{"formula": "MnO", "sg": "R-3m", "xc": "DFT-PBE", "highest spin magnetic moment among all atomic sites [μ_B]": 4.367, "experimental value": "ordered moment 4.45 μB (AF rB1 (rhombohedrally distorted B1), for Mn)"}
{"formula": "FeCoK₂F₇", "sg": "#74", "xc": "DFT-r2SCAN", "highest spin magnetic moment among all atomic sites [μ_B]": 4.270}
{"formula": "beta-Mn2V2O7", "sg": "C2/m", "case": "+2% biaxial strain in the (100) plane", "xc": "PBE+U", "highest spin magnetic moment among all atomic sites [μ_B]": 4.643, "E_strain [meV atom⁻¹]": 3.267, "mean in-plane stress (negative in compression) [GPa]": 1.992, "experimental value": "unstrained Mn2V2O7 (alpha, triclinic, P-1): ordered moment 5.19 μB (single crystal, for Mn, 4 K, single-crystal neutron diffraction refinement)"}
{"formula": "Al₂Ni₉Ge", "sg": "#123", "case": "(100) biaxial strain, ε∥ = +2.25%, ε⊥ = 0", "xc": "DFT-r2SCAN", "highest spin magnetic moment among all atomic sites [μ_B]": 0.396}
{"formula": "V₃MnLi₂O₈", "sg": "#160", "case": "optimized at 2 GPa from an initial R3m cell", "xc": "AM05", "highest spin magnetic moment among all atomic sites [μ_B]": 4.125}
{"formula": "K2CuF4", "sg": "C2/m", "case": "on the lattice of K2AgF4", "xc": "DFT-r2SCAN", "highest spin magnetic moment among all atomic sites [μ_B]": 0.752}
{"formula": "chromia", "sg": "#167", "xc": "DFT (LDA)", "highest spin magnetic moment among all atomic sites [μ_B]": 2.282, "experimental value": "ordered moment 2.8 μB (for Cr, 4.2 K)"}
{"formula": "FeHgGe₂O₆", "sg": "#21", "xc": "PBE+U", "highest spin magnetic moment among all atomic sites [μ_B]": 3.710}
{"formula": "Ni₃MnGe₂O₈", "sg": "#26", "xc": "DFT-r2SCAN", "highest spin magnetic moment among all atomic sites [μ_B]": 4.530}
{"formula": "AgV₆Ti₂O₁₃", "sg": "#1", "xc": "DFT-r2SCAN", "highest spin magnetic moment among all atomic sites [μ_B]": 2.290}
{"formula": "LaAs₂FeO₆", "sg": "#160", "xc": "DFT-PBEsol", "highest spin magnetic moment among all atomic sites [μ_B]": 3.945}
{"formula": "ReMoW₂S₈", "sg": "#187", "xc": "HSE03", "highest spin magnetic moment among all atomic sites [μ_B]": 0.670}
{"formula": "CdMnSe2", "sg": "Pm", "xc": "LDA (VWN)", "highest spin magnetic moment among all atomic sites [μ_B]": 4.128}
{"formula": "CsVBr3", "sg": "P63/mmc", "case": "-1.5% biaxial strain in the (0001) plane", "xc": "DFT-PBEsol", "highest spin magnetic moment among all atomic sites [μ_B]": 2.481, "E_strain [meV atom⁻¹]": 1.879, "mean in-plane stress (negative in compression) [GPa]": -0.612, "experimental value": "unstrained CsVBr3 (P63/mmc): ordered moment 1.87 μB (for V, neutron diffraction)"}
{"formula": "CoCuLi₄O₄", "sg": "#10", "case": "(001) biaxial strain, ε = -0.5%", "xc": "RPBE", "highest spin magnetic moment among all atomic sites [μ_B]": 1.045}
{"formula": "Co₉Gd₂C₆", "sg": "#191", "xc": "PBE+U", "highest spin magnetic moment among all atomic sites [μ_B]": 6.890}
{"formula": "Tl2MnF4", "sg": "P4122", "xc": "DFT-r2SCAN", "highest spin magnetic moment among all atomic sites [μ_B]": 4.610}
{"formula": "VSSe", "case": "2D form, biaxial in-plane strain ε = +0.5%", "xc": "DFT-PBE", "highest spin magnetic moment among all atomic sites [μ_B]": 0.922, "E_strain [meV atom⁻¹]": 0.440, "average in-plane stress (tensile positive) [N/m]": 0.594}
{"formula": "Mg3FeRh8O16", "sg": "Cm", "xc": "PBE+U", "highest spin magnetic moment among all atomic sites [μ_B]": 3.700}
{"formula": "LaFe3B4O12", "sg": "R32", "case": "+1.5% biaxial strain in the (0001) plane, other dimensions held", "xc": "DFT-r2SCAN", "remark": "not the ground state", "highest spin magnetic moment among all atomic sites [μ_B]": 4.191, "E_strain [meV atom⁻¹]": 6.429, "mean in-plane stress (negative in compression) [GPa]": 7.048}
{"formula": "chromium tantalate", "sg": "#109", "xc": "DFT-PBE", "highest spin magnetic moment among all atomic sites [μ_B]": 2.983}
{"formula": "Ba3TaTi2O9", "sg": "P4/mmm", "case": "-4.5% uniaxial strain along [100]", "xc": "DFT-PBEsol", "highest spin magnetic moment among all atomic sites [μ_B]": 0.006}
{"formula": "Ni₃SO₆", "sg": "#146", "case": "(0001) biaxial strain, ε = +1.5%", "xc": "DFT-PBE", "remark": "not the ground state", "highest spin magnetic moment among all atomic sites [μ_B]": 1.579, "E_strain [meV atom⁻¹]": 4.748, "mean in-plane stress (negative in compression) [GPa]": 5.179}
{"formula": "PdCo₂Fe₂", "sg": "#107", "case": "(100) biaxial strain, ε = +2.25%", "xc": "DFT (LDA)", "highest spin magnetic moment among all atomic sites [μ_B]": 2.664, "E_strain [meV atom⁻¹]": 11.31, "mean in-plane stress (negative in compression) [GPa]": 7.006}
{"formula": "SnFeBa₂O₆", "sg": "#123", "xc": "DFT-r2SCAN", "highest spin magnetic moment among all atomic sites [μ_B]": 3.429}
{"formula": "Fe₂LiNaF₆", "sg": "#38", "case": "ε_[100] = -0.5%, uniaxial", "xc": "DFT-PBEsol", "highest spin magnetic moment among all atomic sites [μ_B]": 3.642, "E_strain [meV atom⁻¹]": 0.125, "uniaxial stress σ (positive in tension) [GPa]": -0.504}
{"formula": "NaGdO2", "sg": "I41/amd", "xc": "LDA+U", "highest spin magnetic moment among all atomic sites [μ_B]": 6.860}
{"formula": "VMg₂O₄", "sg": "#227", "case": "alternating spin-up and spin-down (001) planes", "xc": "revPBE", "highest spin magnetic moment among all atomic sites [μ_B]": 0.907}
{"formula": "Mn₂Na₂O₃", "sg": "#96", "xc": "DFT-r2SCAN", "highest spin magnetic moment among all atomic sites [μ_B]": 4.360}
{"formula": "Cu₂FeWSb₂", "sg": "#99", "case": "ε_[110] = +1.5%, uniaxial", "xc": "DFT-PBE", "highest spin magnetic moment among all atomic sites [μ_B]": 2.012}
{"formula": "Cr2AlNbSe6", "sg": "R3", "case": "+0.75% biaxial strain in the (0001) plane", "xc": "DFT-HSE06", "highest spin magnetic moment among all atomic sites [μ_B]": 3.041}
{"formula": "InSbNi2O6", "sg": "R3", "case": "-1% biaxial strain in the (0001) plane", "xc": "DFT-PBEsol", "highest spin magnetic moment among all atomic sites [μ_B]": 1.371, "E_strain [meV atom⁻¹]": 2.087, "mean in-plane stress (negative in compression) [GPa]": -2.869, "experimental value": "unstrained InSbNi2O6 (trigonal corundum-related Ni3TeO6 type, R3): ordered moment 1.89 μB (for Ni, 1.7 K, neutron powder diffraction)"}